First-principles data

Al2GaYN4 (space group #12) / r²SCAN / length of lattice vector a: 10.19 angstrom / lattice constant b: 3.057 angstrom / unit-cell parameter c: 5.323 angstrom / ρ_calc: 5.458 g/cm^3 / ⟨dNN⟩: 2.051 angstrom / interaxial angle β in the conventional cell: 99.79 degrees
Be15Dy6Mn8 (space group R3m) / GGA-PBE / length of lattice vector a: 8.196 angstrom / unit-cell parameter c: 20.00 angstrom
In3AuNi2 (space group #65), +2% uniaxial strain along [010] / GGA-PBE / length of lattice vector a: 5.590 angstrom / lattice constant b: 9.357 angstrom / unit-cell parameter c: 4.484 angstrom / ρ_calc: 9.328 g/cm^3 / ⟨dNN⟩: 2.705 angstrom / minimum first-shell distance around Au: 2.725 angstrom
ordered GeS0.5Se0.25Te0.25 (space group #6) / rev-vdW-DF2 / length of lattice vector a: 4.460 angstrom / lattice constant b: 3.874 angstrom / unit-cell parameter c: 10.94 angstrom / ρ_calc: 4.928 g/cm^3 / ⟨dNN⟩: 2.510 angstrom / interaxial angle β in the conventional cell: 90.65 degrees
SiO2 (space group #20) / r²SCAN / length of lattice vector a: 4.933 angstrom / lattice constant b: 8.820 angstrom / unit-cell parameter c: 8.209 angstrom / ρ_calc: 2.235 g/cm^3 / ⟨dNN⟩: 1.607 angstrom; vs lab value: a = 5.034, b = 8.755, c = 8.212 Å (diffraction, on the paper's own axes), density 2.26 g/cm³ (α-tridymite)
InCo5Sr5 (space group #187) / GGA-PBE / length of lattice vector a: 5.697 angstrom / unit-cell parameter c: 10.13 angstrom
InAgPBr (space group #10), at 6 GPa / GGA-PBEsol / length of lattice vector a: 6.691 angstrom / lattice constant b: 3.786 angstrom / unit-cell parameter c: 9.494 angstrom / ρ_calc: 6.915 g/cm^3 / ⟨dNN⟩: 2.605 angstrom / minimum first-shell distance around Br: 2.708 angstrom
ordered In0.5Ga0.5Te (space group #140), +2.4% uniaxial strain along [001] / GGA-PBEsol (remark: doubtful) / length of lattice vector a: 8.194 angstrom / maximum distance from In to its first-shell neighbors: 3.470 angstrom / average strain perpendicular to the loading direction: -0.830 %
DyFe6Ni6B6 (space group C2/m) / GGA-PBE / length of lattice vector a: 7.374 angstrom / lattice constant b: 9.463 angstrom / unit-cell parameter c: 5.977 angstrom / interaxial angle β in the conventional cell: 113.3 degrees
GaAlNP (space group P3m1), -3% uniaxial strain along [11-20] / GGA-PBEsol / length of lattice vector a: 3.509 angstrom / unit-cell parameter c: 5.839 angstrom / ρ_calc: 3.865 g/cm^3 / ⟨dNN⟩: 2.023 angstrom / minimum first-shell distance around Ga: 2.063 angstrom / maximum distance from Ga to its first-shell neighbors: 2.335 angstrom
ordered In0.5GaAl0.5O3 (space group #146), +1.5% uniaxial strain along [0001] / GGA-PBEsol / length of lattice vector a: 5.072 angstrom / unit-cell parameter c: 13.68 angstrom / ρ_calc: 6.165 g/cm^3 / ⟨dNN⟩: 1.937 angstrom / minimum first-shell distance around O: 1.902 angstrom / maximum distance from O to its first-shell neighbors: 2.271 angstrom
HfNb2CN2 (space group P3m1), -1.5% biaxial strain in the (0001) plane / DFT-LDA / length of lattice vector a: 3.083 angstrom / unit-cell parameter c: 7.771 angstrom / ρ_calc: 10.50 g/cm^3 / ⟨dNN⟩: 2.189 angstrom / minimum first-shell distance around C: 2.182 angstrom / maximum distance from C to its first-shell neighbors: 2.221 angstrom
Mo2S3Se (space group Pmm2) / PBE+D3(BJ) / length of lattice vector a: 3.179 angstrom / lattice constant b: 12.26 angstrom / unit-cell parameter c: 5.502 angstrom / ρ_calc: 5.684 g/cm^3 / ⟨dNN⟩: 2.419 angstrom
m-HfO2, -1.5% biaxial strain in the (100) plane / GGA-PBE / length of lattice vector a: 5.225 angstrom / lattice constant b: 5.139 angstrom / unit-cell parameter c: 5.263 angstrom / ρ_calc: 10.04 g/cm^3 / ⟨dNN⟩: 2.084 angstrom / minimum first-shell distance around Hf: 2.053 angstrom; vs lab value: HfO2 (P21/c): a = 5.116, b = 5.172, c = 5.295 Å (on the paper's own axes); unstrained HfO2 (monoclinic, baddeleyite type, P21/c): density 10.108 g/cm³ (298 K, X-ray density)
IrRuCr6N2 (space group #123), +2% biaxial strain in the (001) plane / GGA-PBE / length of lattice vector a: 3.884 angstrom / unit-cell parameter c: 7.533 angstrom / ρ_calc: 9.252 g/cm^3 / ⟨dNN⟩: 2.071 angstrom / minimum first-shell distance around Ir: 2.707 angstrom / maximum distance from Ir to its first-shell neighbors: 2.747 angstrom
AlScBi2O6 (space group #123), at 4 GPa / GGA-PBE / length of lattice vector a: 3.936 angstrom / unit-cell parameter c: 7.725 angstrom / ρ_calc: 8.127 g/cm^3 / ⟨dNN⟩: 2.067 angstrom / minimum first-shell distance around Bi: 2.710 angstrom / maximum distance from Bi to its first-shell neighbors: 2.806 angstrom
ordered Zr0.8Hf0.2O2 (space group #71), at 12 GPa / r²SCAN / length of lattice vector a: 3.544 angstrom / lattice constant b: 5.012 angstrom / unit-cell parameter c: 17.72 angstrom / ρ_calc: 7.422 g/cm^3 / ⟨dNN⟩: 2.167 angstrom / minimum first-shell distance around Zr: 2.171 angstrom
fcc Ag / GGA-PBEsol / length of lattice vector a: 4.053 angstrom / ρ_calc: 10.77 g/cm^3 / ⟨dNN⟩: 2.866 angstrom / minimum first-shell distance around Ag: 2.866 angstrom / maximum distance from Ag to its first-shell neighbors: 2.866 angstrom; vs lab value: a = 4.09 Å (fcc), density 10.5 g/cm³ (cubic close-packed)
NbTiSr2O6 (space group #123), -1% biaxial strain in the (001) plane / GGA-PBE / length of lattice vector a: 3.967 angstrom / unit-cell parameter c: 8.053 angstrom / ρ_calc: 5.398 g/cm^3 / ⟨dNN⟩: 2.139 angstrom / minimum first-shell distance around Nb: 1.984 angstrom / maximum distance from Nb to its first-shell neighbors: 2.021 angstrom
B4N3As (space group #25) / GGA-PBEsol / length of lattice vector a: 2.746 angstrom / lattice constant b: 5.633 angstrom / unit-cell parameter c: 3.894 angstrom / ρ_calc: 4.416 g/cm^3 / ⟨dNN⟩: 1.646 angstrom / minimum first-shell distance around B: 1.564 angstrom
TiNbPb2O6 (space group #123), +3.6% biaxial strain in the (110) plane / DFT-LDA / length of lattice vector a: 3.964 angstrom / unit-cell parameter c: 8.186 angstrom / ρ_calc: 8.425 g/cm^3 / ⟨dNN⟩: 2.138 angstrom / minimum first-shell distance around Ti: 1.982 angstrom / maximum distance from Ti to its first-shell neighbors: 2.035 angstrom
Mo4TaTi (space group #38), +0.8% uniaxial strain along [001] / GGA-PBE / length of lattice vector a: 4.470 angstrom / lattice constant b: 3.184 angstrom / unit-cell parameter c: 13.66 angstrom / ρ_calc: 10.47 g/cm^3 / ⟨dNN⟩: 2.732 angstrom / minimum first-shell distance around Ti: 2.719 angstrom
ordered W0.5Mo0.5SSe (space group #187), -3.6% biaxial strain in the (0001) plane / rev-vdW-DF2 / length of lattice vector a: 3.116 angstrom / unit-cell parameter c: 12.97 angstrom / ρ_calc: 7.645 g/cm^3 / ⟨dNN⟩: 2.456 angstrom / minimum first-shell distance around S: 2.407 angstrom / maximum distance from S to its first-shell neighbors: 2.407 angstrom
ordered Ga0.5Al0.5P (space group #156), +0.75% uniaxial strain along [11-20] / GGA-PBE / length of lattice vector a: 3.884 angstrom / unit-cell parameter c: 12.76 angstrom / ρ_calc: 3.145 g/cm^3 / ⟨dNN⟩: 2.381 angstrom / minimum first-shell distance around Al: 2.379 angstrom / maximum distance from Al to its first-shell neighbors: 2.391 angstrom
Cu2SrSb2 (space group #129), -0.5% biaxial strain in the (001) plane / r²SCAN / length of lattice vector a: 4.541 angstrom / unit-cell parameter c: 10.84 angstrom / ρ_calc: 6.809 g/cm^3 / ⟨dNN⟩: 2.783 angstrom / minimum first-shell distance around Sr: 3.417 angstrom / maximum distance from Sr to its first-shell neighbors: 3.977 angstrom; vs lab value: unstrained Cu2SrSb2 (CaBe2Ge2-type tetragonal, P4/nmm): a = 4.516, c = 10.901 Å (300 K, powder XRD)
Mo6PbSe4S4 (space group P-1) / GGA-PBE / length of lattice vector a: 6.691 angstrom / lattice constant b: 6.790 angstrom / unit-cell parameter c: 6.799 angstrom / ρ_calc: 6.599 g/cm^3 / ⟨dNN⟩: 2.488 angstrom / minimum first-shell distance around Pb: 2.891 angstrom
ordered Hf0.5Zr0.5O2 (space group #4), +1.2% biaxial strain in the (001) plane / GGA-PBEsol / length of lattice vector a: 5.095 angstrom / lattice constant b: 5.116 angstrom / unit-cell parameter c: 5.197 angstrom / ρ_calc: 8.182 g/cm^3 / ⟨dNN⟩: 2.076 angstrom / minimum first-shell distance around Hf: 2.046 angstrom
MoWTaP3 (space group #187) / GGA-PBEsol / length of lattice vector a: 3.231 angstrom / unit-cell parameter c: 19.37 angstrom / ρ_calc: 10.50 g/cm^3 / ⟨dNN⟩: 2.457 angstrom
ordered ZrGe0.5Si0.5O4 (space group #82) / GGA-PBE / length of lattice vector a: 4.845 angstrom / unit-cell parameter c: 10.64 angstrom / ρ_calc: 5.465 g/cm^3 / ⟨dNN⟩: 1.807 angstrom
Hf2N (space group P42/mnm) / GGA-PBEsol / length of lattice vector a: 5.288 angstrom / unit-cell parameter c: 3.221 angstrom / ρ_calc: 13.68 g/cm^3 / ⟨dNN⟩: 2.209 angstrom / minimum first-shell distance around Hf: 2.209 angstrom / maximum distance from Hf to its first-shell neighbors: 2.221 angstrom
Ca4CI4 (space group #139), at 4.5 GPa / r²SCAN / length of lattice vector a: 5.237 angstrom / unit-cell parameter c: 17.72 angstrom / ρ_calc: 4.647 g/cm^3 / ⟨dNN⟩: 2.856 angstrom / minimum first-shell distance around I: 3.201 angstrom / maximum distance from I to its first-shell neighbors: 3.232 angstrom
ordered Mg0.25Zn0.75O (space group #156), +1% biaxial strain in the (11-20) plane / GGA-PBEsol / length of lattice vector a: 3.267 angstrom / unit-cell parameter c: 10.47 angstrom / ρ_calc: 4.933 g/cm^3 / ⟨dNN⟩: 1.979 angstrom / minimum first-shell distance around Mg: 1.966 angstrom / maximum distance from Mg to its first-shell neighbors: 1.992 angstrom